DFT results

With r2SCAN, we obtain for Ag on the Cu site (Ag_{Cu}) in Cu2Sc [I4/mmm] (1/18 substitution) (remark: doubtful: it includes the strain energy of another functional's geometry) a substitution energy of 0.13 eV. With PBEsol, we obtain for θ-TaN [P-6m2] a cell volume per atom of 10.6 Å^3/atom. As measured, it has a volume of 10.78 Å³/atom (diffraction). With PBEsol, we obtain for Mo on the Cr site (Mo_{Cr}) in CrTiN2 [P4/mmm] (25% Mo doping) a density of states within about 0.4 eV of the Fermi energy of 0.507 states/eV per atom, a spin polarization ratio near the Fermi energy of 16.84 %, a net magnetic moment of the simulation cell (spin only) of 6.545 Bohr magnetons and a maximum spin magnetic moment on a single atom of 2.264 Bohr magnetons. Calculations on Mo4SSe3Te4 [P3m1] with vdW-DF-cx yield a computed occupied-unoccupied gap of 0.000 eV. Calculations on Zr on the Nb site (Zr_{Nb}) in monoclinic NbYO4 (1/4 substitution) with r2SCAN yield a lattice parameter along the a axis of 7.133 Å, a lattice constant b of 10.95 Å, a cell parameter along the c axis of 5.134 Å, an average distance from the dopant site to its 4 nearest neighbors of 2.017 Å and an atomic volume change ΔΩ/Ω0 of 0.768 %. Calculations on Te on the Sb site (Te_{Sb}) (site 2 of 4) in Ga3InSb4 [R3m] (1/16 substitution) with PBE (remark: doubtful) yield a substitution energy of -0.07 eV. Calculations on the (001) surface plane of epsilon-Ti2N (4.5-Å-thick slab) with r²SCAN+rVV10 (remark: doubtful: it includes the strain energy of another functional's geometry) yield a surface energy of 3.09 J/m2. Calculations on the (10-10) surface plane of Pt2B [P63/mmc] (5.1-Å-thick slab) with MACE-MPA-0 (machine-learned potential) yield a surface energy of 1.00 J/m2. With revPBE, we obtain for the (010) surface plane of TiO2 [Pnma] (5.6-Å-thick slab) a computed VBM–CBM gap of 3.35 eV. Experiment gives TiO2 (TiO2(B)) a band gap of 3.0 eV (n-type). Calculations on a neutral W antisite on the Ir site (W_{Ir}) in Ir2WNbO8 [Cmmm] (24-atom supercell, elemental reference states) with PBEsol yield a ΔEf of -2.46 eV. With PW91, we obtain for Bi on the Ge site (Bi_{Ge}) (next to 5 Ge and 5 W) in WGeSi [Amm2] (1/8 substitution) (remark: doubtful: it includes the strain energy of another functional's geometry) a substitution energy of 2.75 eV. With PBEsol, we obtain for CuLi3 [Pm-3m] a density of states within about 0.4 eV of the Fermi energy of 0.376 states/eV per atom, a G_VRH of 12.36 GPa, an E_Hill of 32.33 GPa, a highest Γ-point phonon frequency of the simulation cell of 429.1 cm^-1, a Drude plasma energy ħω_p averaged over directions of 6.080 eV and a direction-averaged ρλ of 10.76 10⁻¹⁶ Ω m².